According to r²SCAN+U, MgV$_3$O$_6$ in P1 has a ratio of bulk to shear moduli (K/G) of 1.64, a longitudinal sound velocity v$_L$ of 6.81 km s⁻¹, a transverse acoustic velocity of 3.95 km s⁻¹, an average elastic wave velocity v$_m$ of 4.38 km s⁻¹, a Debye temperature θ$_D$ of 583 K and a minimal lattice thermal conductivity (k$_{min}$) of 1.6 W/m-K. According to r2SCAN meta-GGA, Sc$_8$PSe$_3$S$_4$ in R-3m has a product of resistivity and electron mean free path along the least favourable axis of 19.5 ×10⁻¹⁶ Ω m². At the HSE06 hybrid DFT level, BiCdS$_2$Br in C2/m shows a computed bandgap energy of 2.58 eV. At the r²SCAN+rVV10 level, ordered KI$_{0.5}$Cl$_{0.5}$ in R-3m shows an electron effective mass m* of 0.41 m_0. According to r²SCAN+rVV10, CoCrS$_2$ in P-4m2 has an average Bader volume per Co atom of 12.3 Å3, an average Bader volume per Cr atom of 10.9 Å3 and an average Bader volume per S atom of 24.2 Å3. At the r2SCAN meta-GGA level, Ta$_4$BAs in P4/mcc shows an electron occupation of the 4p subshell per arsenic atom of 3.5 and a DOS-weighted average of E − E$_F$ over occupied As 4p states of -5.78 eV. At the r2SCAN meta-GGA level, MnFe in P-3m1 shows an imaginary dielectric function ε$_2$ (interband only) at 3 eV of 15 and an imaginary dielectric function ε$_2$ (interband only) at 5 eV of 5.8. According to r2SCAN meta-GGA, Pd$_4$AgB in Immm has a real relative permittivity (n² − k²) at 633 nm of -8.3 and an absorptive part ε$_2$ of the complex permittivity for 633 nm light of 21. According to r2SCAN meta-GGA, Ca$_6$PtAg in Amm2 has an average volume per atom of 32.5 Å^3/atom. According to r2SCAN meta-GGA, MgZr$_3$Fe$_8$ in R3m has a formation energy from the elements of -0.13 eV/atom. According to r2SCAN meta-GGA, copper(II) fluoride in Cmmm has an average volume per atom of 11.9 Å^3/atom. When CuF2 (P21/c) is measured, the volume is 11.57 Å³/atom (diffraction). According to HSE06 hybrid DFT, Co2Sn3S3 in R-3 has a computed minimum vertical gap between the valence and conduction bands of 1.23 eV, a computed E$_g$^SOC of 0.99 eV and a computed spin-orbit-corrected direct band-gap energy of 1.23 eV. At the HSE06 hybrid DFT level, CdGa$_2$Cl$_8$ in C2/m shows a computed bandgap energy of 5.18 eV. According to r²SCAN+rVV10 shifted to the HSE06 gap, C14H11NO in P-1 has a direct-transition absorption onset at α = 1 × 10⁴ cm⁻¹ of 4.01 eV, a computed E$_{onset}$ − E$_g$ of 0.22 eV, a direct-transition absorption onset at α = 10 × 10⁴ cm⁻¹ of 4.11 eV, an α at 589 nm (direct transitions only) of 0.00 per μm and a limiting efficiency of a 0.5-micrometre-thick solar cell based on the direct absorption spectrum of 0.1 %. According to r²SCAN+rVV10, BaSrAs3 in Cmmm has a free-carrier plasma frequency of 2.72 eV, a √⟨v_F²⟩ of 4.49 ×10⁵ m/s, an electrical resistivity times electron MFP of 32.6 ×10⁻¹⁶ Ω m², a minimum plasma frequency of 1.69 eV, an ω$_p$,max of 3.40 eV and a product of bulk resistivity and mean free path (ρ$_{0λ}$) along the optimal axis of 23.0 ×10⁻¹⁶ Ω m². At the r2SCAN meta-GGA level, BaAu$_3$ in Pmmm shows an imaginary dielectric function ε$_2$ (interband only) at 0.5 eV of 3.7, an imaginary dielectric function ε$_2$ (interband only) at 0.75 eV of 4.6, an imaginary dielectric function ε$_2$ (interband only) at 1 eV of 4.8, an imaginary dielectric function ε$_2$ (interband only) at 1.25 eV of 6.7, an imaginary dielectric function ε$_2$ (interband only) at 1.5 eV of 15 and an imaginary dielectric function ε$_2$ (interband only) at 2 eV of 14. At the r2SCAN meta-GGA level, Fr$_2$RbYF$_6$ in Fm-3m shows a convex hull distance ΔE$_{hull}$ of 0.0 meV/atom, a density ρ of 5.33 g/cm³ and an E$_{form}$ (SOC) of -3.547 eV/atom. At the r2SCAN meta-GGA level, Ag2Au8Zn3 in Cmmm shows a product of resistivity and electron mean free path along the least favourable axis of 17.9 ×10⁻¹⁶ Ω m². At the r2SCAN meta-GGA level, NdPdSn in Pnma shows an average Nd Bader charge of 1.53 e, an average Pd Bader charge of -1.11 e and an average Sn Bader charge of -0.42 e. According to r²SCAN+rVV10, K6MnSe4 in P63mc has an average volume per atom of 32.1 Å^3/atom. Experiment gives it a volume of 32.69 Å³/atom (diffraction). According to r²SCAN+rVV10 shifted to the HSE06 gap, AuSnAsTe$_3$ in P2$_1$/m has a refractive index n (λ → ∞) of 5.52, a high-frequency dielectric constant ε$_∞$ of 30.5, a real part of the complex refractive index at 589 nm of 4.41, an optical birefringence (λ → ∞) of 1.497, a double refraction for 589 nm light of 0.964 and a direct-transition absorption onset at α = 1 × 10⁴ cm⁻¹ of 1.04 eV. According to r2SCAN meta-GGA, Sc$_3$Se$_2$S in Immm has a perceptual lightness L* of 75, an a* coordinate in CIELAB color space of 2, a b* value of 49 and a C* (CIELAB color) of 49. At the r2SCAN meta-GGA level, GdNi$_2$SiH in Cmcm shows a Gd 5d partial density of states at the Fermi level per eV per Gd atom of 0.40, a Gd 4f partial density of states at the Fermi level per eV per Gd atom of 0.025, a Ni 3d partial density of states at the Fermi level per eV per Ni atom of 0.33, a Si 3p partial density of states at the Fermi level per eV per Si atom of 0.32 and a H 1s partial density of states at the Fermi level per eV per H atom of 0.021. According to r2SCAN meta-GGA, TaNi$_{14}$Al in P4/mmm has a density of states at the Fermi level with spin-orbit coupling of 1.03 per eV per atom and a cohesive energy with SOC of 4.85 eV/atom.